DFT results

H-covered Si(001)-2×1, band of the bend of SiH bonded to three Si (the higher in wavenumber of 2 such; one mode per cell) at the reacting site after the step BH3(g) + H* → BH2* + H2(g) (at a surface Ge atom next to Si), 2.4 nm² cell
functional: GGA-PBEsol
remark: the product may have lower forms
harmonic wavenumber: 656 cm-1

Si2ON2 in Cmc21, Au on Si's site
functional: DD-RSH-CAM
remark: spin-orbit coupling matters here, and is left out; less sure for a partly filled d or f shell; the host's gap may be too wide
transition level above valence band (-2/-3): 5.55 eV
transition level below conduction band (-2/-3): 2.55 eV

gas-phase reaction BCl2(NEt2) → BHCl2 + EtN=CHMe
functional: transition-state theory on ωB97M-V//PBE0-D3(BJ)
remark: not checked against measurements
log10 of the high-pressure rate constant in s⁻¹ (200 °C): -13.8
log10 of the high-pressure rate constant in s⁻¹ (300 °C): -9.0
log10 of the high-pressure rate constant in s⁻¹ (400 °C): -5.6

[WF$_{4}$(OH)(H$_{2}$O)] dissolved in water, geometry: octahedral, multiplicity: 2
functional: ωB97M-V/SMD//B3LYP-D4 with no outer waters
intrinsic atomic orbital charge on W: 2.18 e
mean intrinsic atomic orbital charge per F ligand: -0.56 e
intrinsic atomic orbital charge on the hydroxide ligand: -0.19 e
intrinsic atomic orbital charge on the water ligand: 0.24 e
intrinsic atomic orbital charge on the most positive H: 0.463 e
spin population on W: 0.89

near-interface Si dangling-bond defect backed by one N and two C at nitrided SiO$_{2}$ on 4H-SiC(11$\bar{2}$0), 0.6 Å into the 4H-SiC from interface 2, total charge 0, reaction: Si• + NH3 → Si-NH2 + H
functional: r²SCAN
remark: one path at one site in one model; the bonds that change differ from those named; not checked against measurements
energy of the initial state relative to the neutral dangling bond alone and NH3 in the gas: -0.60 eV
energy of the transition state relative to the neutral dangling bond alone and NH3 in the gas: 1.11 eV
energy of the final state relative to the neutral dangling bond alone and NH3 in the gas: 0.55 eV

the reaction RuO(C6H6)* → RuO* + C6H6* on Ru(10-11)
functional: optB88-vdW//rev-vdW-DF2
remark: this method puts whole depositions too far uphill
reaction energy (each species adsorbed separately): -0.26 eV

Pt$_{3}$Tl$_{2}$ in P6$_{3}$/mmc
functional: r²SCAN
lattice constant a: 5.688 Å
lattice constant c: 14.031 Å
experimental value: a = 5.637, c = 13.845 Å (hexagonal Pt3Tl2 type, 300 K, time-of-flight neutron powder diffraction)

the gas-phase reaction BCl3(py) → BCl3 + pyridine, py: pyridine
functional: a collision-limit estimate on CCSD(T)//PBE0-D3(BJ)
remark: not checked against measurements
log10 of an upper bound on the high-pressure rate constant in s⁻¹ (200 °C): 6.0
log10 of an upper bound on the high-pressure rate constant in s⁻¹ (300 °C): 8.2
log10 of an upper bound on the high-pressure rate constant in s⁻¹ (400 °C): 9.7

platinum dialuminide (PtAl$_{2}$) in Fm$\bar{3}$m, Cl$_{i}$
functional: r2SCAN + defect scattering theory
remark: not checked against measurements; a host atom left its site as it relaxed
residual resistivity in the dilute limit: 13.6 μΩ cm per at.%

amorphous In-Ga-Zn oxide (In:Ga:Zn = 3:1:1), O atom (bonded to 3 In; 3.70 Å from the defect) at an O vacancy (charge 0; the missing O was bonded to 3 In; nearest metals In at 1.7 Å, In at 2.0 Å, In at 2.6 Å, Zn at 3.3 Å and In at 3.6 Å)
functional: LAK on r2SCAN geometries
remark: such values missed their lab check; a learned potential made the glass
quadrupole coupling C_Q of ¹⁷O: 4.07 MHz

Ir(111), with a quarter layer of O in fcc hollows (2×2), Cl atom (bonded to 3 Ir of the surface) of reacted ClF3 (split into Cl (on Ir) and 3 × F (on Ir)), coverage 0.98 per nm²
functional: PBEsol ΔSCF on r2SCAN+rVV10 geometries
remark: its lab check passed, but had no case like this; other products may be lower
core-level Cl 2p3/2 binding energy (from the Fermi level, calibrated to one measured line): 198.21 eV

InGaZnO$_{4}$ (amorphous, quench rate = 270 K/ps), O atom (bonded to 1 In, 1 Ga and 2 Zn; 3.69 Å from the defect) at an O vacancy holding one H (charge +1; as H on metal; the missing O was bonded to 2 In and 2 Ga; nearest metals Ga at 1.8 Å, In at 2.1 Å, Ga at 2.3 Å, In at 2.5 Å and In at 3.6 Å)
functional: HSE06 on r2SCAN geometries
remark: such values missed their lab check; a learned potential made the glass
quadrupole coupling C_Q of ¹⁷O: 2.75 MHz

reaction Rh(C2H4)(Cp)* → Rh(C2H4)* + (Cp)* on Rh(211)
functional: rev-vdW-DF2
remark: this method puts whole depositions too far uphill
reaction energy (each species adsorbed separately): -0.62 eV

splitting of an adsorbed C$_{2}$H$_{6}$ molecule into 2 CH$_{3}$ adspecies on Cu(111)
functional: harmonic transition-state theory on RPBE//rev-vdW-DF2
log10 of the backward rate constant in s⁻¹ (300 °C, per site at unit coverages): -0.6
log10 of the reaction probability per collision from the gas (300 °C): -30.7

second transition state in the aqueous cleavage of the Si-N bond of SiF3-N(SiH3)2 (a cluster model of silicon nitride) by water (helped by NH4⁺), 3 further explicit waters, etchant at 1 mol/L, associative path; at this point: H transfer
functional: ωB97M-V/SMD//B3LYP-D4
Si-N Wiberg bond order (bond to the leaving group): 0.74
intrinsic atomic orbital charge on the central Si: 1.97 e
intrinsic atomic orbital charge on the leaving N: -1.33 e

amorphous Al2O3 with 7.2 OH per nm², inhibitor layer of aniline (bound by aniline + OH* → C6H6N* + H2O), 1.11 nm² cell, 0.9 molecules per nm²
functional: r2SCAN+rVV10
remark: one patch of a glass that a learned potential made; the slab has a lower form
fraction of the surface covered by the molecules' van der Waals spheres: 0.34
diameter of the widest opening: 7.4 Å
mean height of the molecules' top atoms above the surface: 2.2 Å

gaseous FeF2(CO)3, name: tricarbonyldifluoroiron
functional: ωB97M-V//ωB97X-D3(BJ)
remark: not checked against measurements; spin-contaminated
vertical electron affinity: 0.31 eV

gaseous ReCp(CO)2(PF3)
functional: PBE0-D3(BJ)
shortest Re-C distance (centre to ligand): 1.906 Å
longest Re-C distance (centre to ligand): 2.302 Å
Re-P distance (centre to ligand): 2.209 Å
intrinsic atomic orbital charge on the central Re: 0.36 e
Bader charge on the central Re: 1.02 e

gaseous CHBrI2⁻, doublet, anion of: bromodiiodomethane
functional: ωB97X-D3(BJ)
Hirshfeld charge on the C atom: -0.19 e
Hirshfeld charge on the H atom: 0.03 e
Hirshfeld charge on the Br atom: -0.13 e
least positive Hirshfeld charge on one I atom: -0.58 e
most positive Hirshfeld charge on one I atom: -0.14 e
Hirshfeld spin population on the C atom: 0.44

(101)-oriented alpha-cristobalite SiO$_{2}$ with 4.9 Q3 Si-OH surface sites per nm², band of the torsion of OH bonded to Hf (one mode per cell) at the reacting site after the step Hf-O-H* + SiH3(NiPr2) → Hf-O-SiH3* + HNiPr2 (earlier: HfCl4 binds at O-H and loses Cl as HCl, then H2O replaces the grafted group's Cl with OH, releasing HCl (three times)), in-plane cell area of 1.6 nm²
functional: GGA-PBEsol
remark: not checked against measurements; the product may have lower forms; less sure, as it couples to atoms that were held
infrared intensity (per cell, field normal to the surface): 4.1 km/mol

Mo((CH3)3CN)2(N(CH3)2)N adsorbed on Mo/N-terminated β-Mo2N(001)
functional: rev-vdW-DF2
remark: the program warned about an electronic state
net Bader charge on the adsorbate: -1.73 e
work function change on adsorption (one adsorbate per 1.62 nm²): -0.63 eV
highest harmonic wavenumber of the adsorbate: 3078 cm-1

bare W(110), reaction HfCp(NMe2)3 → C11H22HfN3* + H* (by C-H scission; HfCp(NMe2)3 = (cyclopentadienyl)tris(dimethylamido)hafnium) at a full inhibitor layer of HCOOH (bound by HCOOH → CHO2* + ½ H2; 7.4 per nm²), less one molecule per cell,, 1.48 nm² cell, gas at 10 Pa
functional: transition-state theory on optB88-vdW//r2SCAN+rVV10
remark: not checked against measurements; a product has no bond to the surface, and might desorb; assumes that the H is carried off; with estimated vibrations
log10 of the net rate per site in s⁻¹, ignoring competing reactions (150 °C): -4.4
log10 of the net rate per site in s⁻¹, ignoring competing reactions (250 °C): -5.0
log10 of the net rate per site in s⁻¹, ignoring competing reactions (350 °C): -5.3

amorphous HfO$_{2}$ with 6.7×10¹⁴ OH/cm², reaction [C4H9O3P]H* + Hf(NEtMe)4 → [C4H9O3P]Hf(NEtMe)3* + HNEtMe (Hf(NEtMe)4 = tetrakis(ethylmethylamido)hafnium) at a full inhibitor layer of butylphosphonic acid (bound by BuPO3H2 + OH* → PC4H10O3* + H2O; 3.3 per nm²), less one molecule per cell,, A = 1.19 nm² per cell
functional: rev-vdW-DF2//r2SCAN+rVV10
remark: not checked against measurements; an unconfirmed saddle; one patch of a glass that a learned potential made
transition-state energy (relative to the separated reactants): -0.53 eV
activation barrier (from the adsorbed state): 0.63 eV

cleavage of the Ti–O bond by aqueous OH⁻ in the TiF$_{3}$-OTi(OH)$_{3}$ cluster model of TiO$_{2}$, hydrolysis reaction, 3 additional explicit waters, etchant concentration 1 mol/L
functional: ωB97M-V/C-PCM//B3LYP-D4
remark: this method missed its lab check; the metal has fewer neighbors than in many solids, so may react far more easily than its film; the metal may hold too few waters; ωB97M-V's barriers on metals are below measured ones; forms with a further bridge, which can be much lower, were left out
Gibbs energy barrier at 25 °C (largest rise from the reactants or any minimum reached first): 38.3 kJ/mol
log10 of the Eyring rate per bond in s⁻¹ (25 °C, 1 mol/L of etchant): 6.1